Pd₂SbZr in #194 / r²SCAN+rVV10 / V/N: 18.5 Å^3/atom
Cl₃Cs₂HfI₃ in #42 / LDA / computed bandgap: 2.25 eV
K₄O₅W in #79 / Hartree-Fock / V/N: 19.0 Å^3/atom
CrIrPd₆ in #123 / PBEsol+DMFT / largest long-lived d-shell local moment in the paramagnetic state: 4.209 μ_B / largest equal-time local magnetic moment of any d shell: 4.316 μ_B
Pt₂Se₅Te₃V₂ in #156, ferromagnetic order / rev-vdW-DF2 / unit cell dimension a: 3.744 Å / c lattice constant: 22.34 Å / density: 7.776 g/cc / average nearest-neighbor distance: 2.578 Å
TiTaMn4 in P-3m1 / SevenNet-0 (machine-learned potential) / VRH shear modulus G: 37.37 GPa / E_VRH: 105.6 GPa / elastic constant C11: 260.1 GPa / elastic constant C12: 180.3 GPa / elastic constant C13: 171.4 GPa / elastic constant C33: 252.1 GPa
C4H7BrINS2 in Cc, -4.5% uniaxial strain along [100], other dimensions held / r²SCAN+rVV10 / computed bandgap: 2.82 eV
FHMg in #65 / PBEsol / energy relative to the Pmn21 ordering: 4.968 meV atom⁻¹
Ga₂SeTe₂ in #44 / HSE06 / electron effective mass: 0.16 m_e
InTe₂ in #63 / PET-OMAD-S (machine-learned potential) (remark: doubtful: it includes the strain energy of another functional's geometry) / heat of formation: -0.18 eV/atom
C₅H₄F₂OS₂ in #15, ε_biax = +0.5% in the (100) plane / r²SCAN+D3(BJ) / total energy per atom referenced to zero strain: 0.056 meV atom⁻¹ / mean in-plane normal stress in the tension-positive convention: 0.158 GPa
F₆Se₂SiZn₃ in #164 / r²SCAN+D3(BJ) / mh* (harmonic average over directions): 1.637 m_e
MoS₈SnTi₂ in #25 / r²SCAN+rVV10 / heat of formation: -0.93 eV/atom
Ga₅RuU in #123 / HSE06 (remark: not the ground state; doubtful) / maximum spin magnetic moment on a single atom: 2.087 μ_B
AgGaS₂ (silver gallium disulfide) in #166 / GW (G0W0 from r²SCAN) / computed bandgap: 1.86 eV [experiment: AgGaS2 (I-42d): band gap 2.64 eV (300 K, direct, absorption)]
Fe₅Mn₂Ni₃ in #10 / optPBE-vdW (remark: doubtful) / computed bandgap: 0.00 eV
CaP₂Se₃SrTe₃ in #1 / rev-vdW-DF2 / electron effective mass: 0.60 m_e
UCo4Sn in F-43m, +1.5% uniaxial strain along [111], other dimensions held / r²SCAN+SOC / N(E) within ~0.2 eV of EF: 1.110 states/eV per atom
Cd₃Hg₂Te₅ in #160 / SCAN (remark: doubtful: it includes the strain energy of another functional's geometry) / heat of formation: -0.35 eV/atom
Ba₅Ga₅Sn in #187, ε_biax = +3.6% in the (0001) plane / PBEsol (remark: doubtful) / total energy per atom referenced to zero strain: 13.32 meV atom⁻¹
N₂OTaY in #99 / HSE06 / computed direct band gap: 2.645 eV [experiment: N2OTaY (alloy, Pnma): band gap 2.1 eV (diffuse reflectance)]
CsK3S2 in Ibam / PBE0 (remark: doubtful: it includes the strain energy of another functional's geometry) / energy relative to the P4̄m2 ordering: -10.01 meV atom⁻¹
C₁₀H₂₄Cu₂N₄O₈ in #2, P = 0.5 GPa / r²SCAN+D4 (remark: not the ground state; doubtful) / electron effective mass: 5.18 m_e
AgNi3Cu2 in P-3m1 / r²SCAN / V/N: 11.9 Å^3/atom